| crystal | symmetry | method | result | experiment |
|---|---|---|---|---|
| La2IrPt | #164 | r2SCAN meta-GGA | n(Pt 5d) per atom summed over filled states 8.9; DOS-weighted average of E − EF over occupied Pt 5d states -3.53 eV | - |
| WRh5 | #65 | r2SCAN meta-GGA | E_form -0.20 eV/atom | - |
| LuAlB4 | #55 | r2SCAN meta-GGA | average volume per atom 9.8 Å³/atom | volume = 9.88 Å³/atom (299 K, diffraction) |
| Sr2PbUS6 | #146 | r2SCAN+rVV10 | formation energy relative to the convex hull 85 meV per atom; cohesive energy 4.75 eV/atom; calculated density 4.87 g/cc; formation energy with SOC -1.601 eV/atom | - |
| YAgAuZn | #216 | r2SCAN meta-GGA | ε′(633 nm) -12; absorptive part ε2 of the complex permittivity for 633 nm light 7.3 | - |
| KTlGa2Br8 | #148 | r2SCAN+rVV10 | E_form -1.16 eV/atom | - |
| MoNi2Ir | #119 | r2SCAN meta-GGA | unscreened plasma energy of the conduction electrons 4.80 eV; lowest unscreened intraband plasma energy over electric-field directions 4.53 eV; solar energy absorption of an opaque layer 36 %; luminous transmittance T_lum for a 10 nm thin film 9 %; spectral width of the hyperbolic regime 0.00 eV; ⟨ε2^inter⟩ (800–2500 nm) 46 | - |
| K2MnSi3O8 | #1 | HSE06 hybrid DFT | maximum absolute site-projected moment within Mn spheres 4.06 μB | - |
| Mg8NiIn5 | #82 | r2SCAN meta-GGA | average volume per atom 22.5 Å³/atom | - |
| K2AmTe3O12 | #166 | r2SCAN meta-GGA | absolute local spin moment on Am including SOC 4.38 μB | - |
| TiNbRu2 | #225 | r2SCAN meta-GGA | mean Ti Bader volume 9.3 Å3; mean Nb Bader volume 13.2 Å3; mean Ru Bader volume 19.0 Å3 | - |
| CdGaON | #29 | r2SCAN meta-GGA | stiffness coefficient c44 44.6 GPa; stiffness coefficient c55 55.3 GPa; stiffness coefficient c66 43.0 GPa | - |
| GdSCl | #14 | r2SCAN+rVV10 | E_form -2.53 eV/atom | - |
| Ag2AuIrCl8 | #2 | r2SCAN+rVV10 | closest Ir–Cl contact distance 2.31 Å; closest Au–Cl contact distance 2.32 Å; closest Ag–Cl contact distance 2.61 Å | - |
| Pb2CrF7 | #14 | r2SCAN+U | stiffness coefficient c11 76.2 GPa; stiffness coefficient c12 36.5 GPa; stiffness coefficient c13 34.1 GPa; stiffness coefficient c22 77.0 GPa; stiffness coefficient c23 54.2 GPa; stiffness coefficient c33 43.2 GPa | - |
| CaLa2Ag2Al7 | R-3m | r2SCAN meta-GGA | ε2^inter(3 eV) 15; ε2^inter(5 eV) 6.3 | - |
| La12Ru6Bi | #204 | r2SCAN meta-GGA | La 5d projected DOS at the Fermi level (states/eV per La atom) 0.87; La 4f projected DOS at the Fermi level (states/eV per La atom) 0.091; Ru 4d projected DOS at the Fermi level (states/eV per Ru atom) 0.66; Bi 6s projected DOS at the Fermi level (states/eV per Bi atom) 0.018; Bi 6p projected DOS at the Fermi level (states/eV per Bi atom) 0.56 | - |
| Ni3Cu | I4/mmm | r2SCAN meta-GGA | free-carrier plasma frequency 5.90 eV; RMS Fermi velocity 4.04 ×10⁵ m/s; ρλ 8.20 ×10⁻¹⁶ Ω m²; min. plasma freq. 5.80 eV; plasma frequency along the direction where it is highest 5.96 eV; ρλ product along the best axis 7.78 ×10⁻¹⁶ Ω m² | - |
| WPt14Cu | P4/mmm | r2SCAN meta-GGA | closest W–Pt contact distance 2.72 Å; closest Pt–Cu contact distance 2.73 Å; nearest-neighbour Pt–Pt distance 2.73 Å | - |
| Nd2Co3Al9 | #63 | r2SCAN meta-GGA | compression modulus 114 GPa | - |
| TmRhGe | #62 | r2SCAN meta-GGA | free-carrier plasma frequency 3.10 eV; RMS Fermi velocity 4.34 ×10⁵ m/s; ρλ 23.2 ×10⁻¹⁶ Ω m²; min. plasma freq. 2.62 eV; plasma frequency along the direction where it is highest 3.56 eV; ρλ product along the best axis 17.0 ×10⁻¹⁶ Ω m² | - |
| KNaZnO2 | #15 | r2SCAN meta-GGA | pressure derivative of the band gap 56.6 meV/GPa; theoretical dE_g/d ln V -3.38 eV; theoretical dE_g^dir/d ln V -3.38 eV; K 59.6 GPa | - |
| Y10Al3Bi3 | P-62m | r2SCAN meta-GGA | worst-axis ρ0λ 50.5 ×10⁻¹⁶ Ω m²; degree of spin polarization of the current 14 % | - |
| Sr3Zn2Si3 | #63 | r2SCAN meta-GGA | nearest-neighbour Si–Si distance 2.37 Å; closest Zn–Si contact distance 2.49 Å; closest Sr–Si contact distance 3.12 Å | - |